Computed values

compound, space group, system, method, remark, highest optical phonon frequency at Γ [1/cm], expt.
Cu3Al, No. 44, same cell size and shape as Ag3Al, r2SCAN, without LO-TO splitting, 128, -
TiRu2NiAl2, No. 65, same cell size and shape as TiRu2RhAl2, HSE06, without LO-TO splitting, 339, -
MgRhSi, P-62m, -, PET-MAD-S 1.6 (machine-learned potential), without LO-TO splitting, 364, -
ZrTiGe2O8, No. 71, pressurized to 10 GPa, HSE06, without LO-TO splitting, 892, -
NaMoIn2F6, No. 225, -, PBEsol, without LO-TO splitting, 527, -
L12 Pd3Sn, -, +1.2% (001) biaxial strain, PBEsol, without LO-TO splitting, 208, -
AlFBrI, No. 160, same cell size and shape as ScFBrI, rVV10, without LO-TO splitting, 328, -
Zn2OS, No. 122, -, PBEsol, without LO-TO splitting, 471, -
AcRhH6, R-3m, -1% biaxial strain in the (0001) plane, PET-OMat-S+D3(BJ) (machine-learned potential), without LO-TO splitting, 1948, -
Cs4Sr4AsPBi2, No. 107, -, MACE-MPA-0+D3(BJ) (machine-learned potential), without LO-TO splitting, 184, -
BaMn2Sb2, I4/mmm, +1% uniaxial strain along [100], PBEsol, not the ground state; without LO-TO splitting, 212, -
CaScCuTe3, No. 11, -, r2SCAN, without LO-TO splitting, 240, -
Mn3Pt2, P4/mmm, -, PBEsol, not the ground state; doubtful; without LO-TO splitting, 263, -
BaSr3Co2Pd2N2, No. 69, -, PBEsol, without LO-TO splitting, 868, -
TiMo2, No. 63, -, PBEsol, without LO-TO splitting, 286, -
Be2SnSiAs4, No. 82, +0.8% (110) biaxial strain, r2SCAN, without LO-TO splitting, 535, -
Mg2AlGa3O8, No. 166, -, PBEsol, without LO-TO splitting, 692, -
sodium hydrogen sulfide, No. 87, +2.4% (001) biaxial strain, PBEsol, without LO-TO splitting, 2363, -
Au3Sn4, No. 12, -, SevenNet-l3i5 (machine-learned potential), without LO-TO splitting, 122, -
ordered Sr0.5Ca0.5Cl2, No. 65, -, PET-MAD-S 1.6 (machine-learned potential), without LO-TO splitting, 247, -
Cs2Rb2BeAsP, No. 160, +1.5% (0001) biaxial strain, PBEsol, without LO-TO splitting, 810, -
rhombohedral Sb, R-3m, -1.5% biaxial strain in the (10-10) plane, PBEsol, without LO-TO splitting, 137, "unstrained Sb (rhombohedral beta-antimony, R-3m): highest zone-centre phonon 150.1 cm⁻¹ (Raman microscopy)"
CdSc2S4, No. 111, same cell size and shape as CdAl2S4, r2SCAN, without LO-TO splitting, 416, -
KAlSiO4, No. 82, -, PET-MAD-S 1.6 (machine-learned potential), without LO-TO splitting, 1003, -
Li2Ba2PAs, No. 187, -, PBEsol, without LO-TO splitting, 358, -
Ru2C, No. 58, -, r2SCAN, without LO-TO splitting, 608, -
HgCu4, No. 87, "uniaxial strain ∥ [110]: +2%, transverse dimensions constant", PET-OMat-S (machine-learned potential), without LO-TO splitting, 178, -
Rb2TiCl4Br2, No. 139, +0.8% (001) biaxial strain, r2SCAN, without LO-TO splitting, 330, -
K2LaBiS4, No. 10, -, SevenNet-l3i5 (machine-learned potential), without LO-TO splitting, 245, -
Na2Pd3O4, No. 71, uniaxial [001] strain of -2%, r2SCAN, without LO-TO splitting, 576, -
YLuV2Se8, No. 82, +0.75% (001) biaxial strain, r2SCAN, without LO-TO splitting, 342, -
ZrHf2SSe5, No. 156, pressurized to 1.5 GPa, rVV10, without LO-TO splitting, 307, -